First-principles data

When Ti6C2N (P42/mnm) is calculated with DFT (LDA), the theoretical band gap is 0.00 eV.
When chromium substituting for tantalum in thoreaulite (Ta2SnO6) (sublattice concentration 1/8) is calculated with DFT-r2SCAN (remark: doubtful), the substitutional energy is 5.01 eV.
We ran HSEsol on ruthenium substituting for palladium in TiPdGe (P31m) (sublattice concentration 1/9) (remark: doubtful: the average over energy may be far from the value at the Fermi level itself, and can even change the other way) and found that its DOS near EF (about ±0.4 eV) is 0.409 states/eV per atom.
We ran DFT-PBEsol on a 2D sheet of ordered PbS0.5Te0.125Se0.375 and found that its ΔEf is -0.40 eV atom⁻¹.
We ran DFT-PBEsol on titanium substituting for hafnium (3-fold site) in Hf4BiAsP2 (P-6m2) (sublattice concentration 1/16) and found that its DOS near EF (about ±0.4 eV) is 0.300 states/eV per atom.
We ran DFT-HSE06 on the (101) surface plane of Li6S2Se (I4/mmm) (7.9 Å thick film) and found that its ionization energy is 5.69 eV.
We ran DFT-PBEsol on Ag2BiO3 (Pnn2) and found that its theoretical largest Eg near the Fermi energy is 1.025 eV and its theoretical energy separation between the highest filled and lowest empty states is 0.569 eV. Experiment gives it an optical gap of 1.25 eV (roughly, at an unstated temperature, by spectroscopic ellipsometry, on a polycrystal).
When NbPtCu (P-6m2) is calculated with MACE-MPA-0 (machine-learned potential), the ΔEf is -0.38 eV atom⁻¹.
When Ag3AuIn4Sn4 (P-43m) is calculated with MACE-MPA-0 (machine-learned potential), the ΔEf is -0.06 eV atom⁻¹.
When a neutral Sn interstitial in Au2CuSn3 (P312) (36-atom cell, from the pure elements) is calculated with SevenNet-l3i5 (machine-learned potential), the E_form is 0.58 eV.
We ran rVV10 on aluminum substituting for germanium (site 5 of 8) in ordered GeS0.375Se0.5Te0.125 (Pm) (sublattice concentration 1/16) (remark: doubtful) and found that its theoretical largest Eg near the Fermi energy is 0.469 eV.
We ran MACE-MPA-0 (machine-learned potential) on CaAgGe2 (Pnma) and found that its ΔEf is -0.37 eV atom⁻¹.
When the (100) surface plane of ordered AlP0.8Sb0.2 (I-4) (4.4 Å thick film) is calculated with DFT-PBEsol, the electron affinity (EA) is 5.01 eV.
When carbon substituting for nitrogen (site 2 of 4) in InGa3Al2N6 (Pmm2) (sublattice concentration 1/12) is calculated with DFT (LDA) (remark: doubtful: it includes the strain energy of another functional's geometry), the substitutional energy is 4.33 eV.
When Te substituting for P in BaAlP2O8 (P-3m1) (25% Te) is calculated with r²SCAN+D4, the DOS near EF (about ±0.4 eV) is 0.371 states/eV per atom.
When the (001) surface plane of MgAg8In2 (C2/m) (12.6 Å thick film) is calculated with MS-PBEl, the work function Φ is 4.00 eV.
We ran DFT-PBEsol on neutral oxygen in an interstitial position in ordered Sc0.625Al0.375N (P4mm) (supercell size: 32 atoms, reference: pure elements) and found that its E_form is -0.17 eV.
When CdSn2S3 (Imm2) is calculated with DD-PBE0, the theoretical largest Eg near the Fermi energy is 0.773 eV and the theoretical energy separation between the highest filled and lowest empty states is 0.773 eV.
When a neutral calcium vacancy (8-fold site) in calcium carbonate-IIIb (periodic cell with 40 atoms) is calculated with DFT-PBEsol, the total spin moment per cell is 2 μB and the largest local magnetic moment (spin contribution) is 0.132 μB.
When a neutral silicon-on-nickel antisite defect in SmNi2Si2 (I4/mmm) (supercell size: 25 atoms, reference: pure elements) is calculated with PET-OMat-S (machine-learned potential), the E_form is 0.90 eV.
We ran SOGGA on AgCuZn2 (R-3m) and found that its DOS near EF (about ±0.2 eV) is 0.270 states/eV per atom and its ⟨vF⟩ is 11.10 10⁵ m/s.
When a 2D sheet of ordered InSe0.75S0.25 is calculated with DFT-HSE06 (remark: doubtful), the ionization energy is 6.53 eV.
When a 2D sheet of Ca2CdI6 (P-31m) (2L) is calculated with r²SCAN+rVV10, the ionization energy is 6.96 eV.
We ran TASK on the neutral mercury self-interstitial in Cd3Hg3SeTe5 (P3m1) (periodic cell with 36 atoms) and found that its theoretical largest Eg near the Fermi energy is 0.364 eV and its theoretical energy separation between the highest filled and lowest empty states is 0.364 eV.